First-principles data

- wurtzite ZnS [P6₃mc]: PET-OMAD-S (machine-learned potential) lowest zone-centre optic mode frequency (negative when imaginary) 71.94 cm-1
- BiSbSeTe₂, nanosheet: PW91 theoretical bandgap energy 0.75 eV
- BaH2Cu3V2O10 [C2/m]: DFT (r2SCAN) DOS near E_F (about ±0.4 eV) 0.343 states/eV per atom
- AgScPt₃O₈ [R3m]: MACE-MPA-0+D3(BJ) (machine-learned potential) average volume per atom 12.5 A^3/atom
- BN [Fmm2], +2.4% biaxial strain in the (010) plane: GFN1-xTB (tight binding) average volume per atom 9.7 A^3/atom [measured: unstrained BN (F-43m): volume 5.91 Å³/atom (diffraction)]
- Cr3Si-type Nb₃Pt, +3% biaxial strain in the (111) plane: PET-OMAD-S (machine-learned potential) average volume per atom 17.3 A^3/atom [measured: unstrained Nb3Pt (Pm-3n): volume 16.96 Å³/atom (diffraction)]
- InAlNSb [P3m1]: PBE+D4 theoretical bandgap energy 0.00 eV
- hexagonal Laves phase NbFe₂, spins ferromagnetic: DFT (r2SCAN) DOS near E_F (about ±0.4 eV) 0.924 states/eV per atom, DOS spin polarization near E_F 29.19 %, maximum spin magnetic moment on a single atom 2.602 μB